First-principles data

In experiments on SrMgF4 (P21), the volume is 13.31 Å³/atom (298 K, diffraction). B3LYP predicts that strontium magnesium tetrafluoride (space group P2_1) has a volume per atom of 13.7 Å^3/atom.
Experiment gives DyAs (Fm-3m) a = 5.78 Å (NaCl type). BEEF-vdW predicts that rock-salt dysprosium monoarsenide has an a-axis lattice constant of 5.833 Å.
Experimentally, Th2Se5 (Pbcn) has a = 7.922, b = 10.716, c = 7.938 Å (diffraction, on the paper's own axes). r²SCAN predicts that Th2Se5 (space group Pbcn) has an a-axis lattice constant of 8.029 Å, a unit cell dimension b of 10.722 Å and a length of lattice vector c of 8.041 Å.
Experimentally, B15Na (Imma) has a = 5.847, b = 10.298, c = 8.415 Å (diffraction, on the paper's own axes). r²SCAN predicts that B15Na (space group Imma) has an a-axis lattice constant of 5.833 Å, a unit cell dimension b of 10.257 Å and a length of lattice vector c of 8.430 Å.
In experiments on NaI (Fm-3m), a = 6.473 Å (rocksalt, 298 K). r²SCAN gives sodium iodide (space group Fm-3m) an a-axis lattice constant of 6.461 Å.
As measured, BRe3 (Cmcm) has a = 2.89, b = 9.313, c = 7.258 Å (diffraction, on the paper's own axes). rVV10 gives BRe3 (space group Cmcm) an a-axis lattice constant of 2.928 Å, a unit cell dimension b of 9.460 Å and a length of lattice vector c of 7.400 Å.
G₀W₀@r2SCAN, plus r2SCAN's shift by spin-orbit coupling predicts that hexagonal perovskite Ba5O15Ta4 (r2SCAN-optimized structure) has a computed smallest direct gap of 5.00 eV.
HSE06 with spin-orbit coupling predicts that Se4Sn2Sr (space group Fdd2) (after r2SCAN+rVV10 structural relaxation) (remark: it relaxed far from the starting structure) has a computed smallest direct gap of 1.91 eV.
PBE+D3 gives B21W5 (space group P6_3/m) an enthalpy of formation of -0.25 eV/atom.
As measured, BaF2 (Fm-3m) has a zone-centre TO phonon of 184 cm⁻¹ (fluorite, 298 K). BEEF-vdW gives fluorite-type barium difluoride a zone-center transverse-optic mode frequency ωTO of 159 cm^-1.
BLYP predicts that Nb4O15Sr5 (space group P-3c1) (remark: of the electrons alone, at long wavelengths) has a refr. index of 2.18 and a refractive index anisotropy (Δn) of 0.153.
r2SCAN+rVV10 gives 1T-platinum disulphide (remark: the highest of several in any direction) a zone-center LO phonon frequency of 344 cm^-1.
When TiN (Fm-3m) is measured, the volume is 9.49 Å³/atom (diffraction). r²SCAN predicts that rock-salt titanium(III) nitride has a volume per atom of 9.5 Å^3/atom.
In the lab, CsYZnSe3 (Cmcm) shows a volume of 29.82 Å³/atom (153 K, diffraction). revTPSS predicts that CsYZnSe3 (space group Cmcm) has a volume per atom of 30.4 Å^3/atom.
Measurements on Mo2N (phase not stated) find a bulk modulus of 301 GPa. r2SCANh predicts that tetragonal dimolybdenum nitride has a bulk modulus of 333 GPa.
As measured, ZnIn2Te4 (I-4) has a smallest direct gap of 1.87 eV (reflectivity). HSEsol gives defect chalcopyrite zinc indium telluride a computed smallest direct gap of 1.71 eV.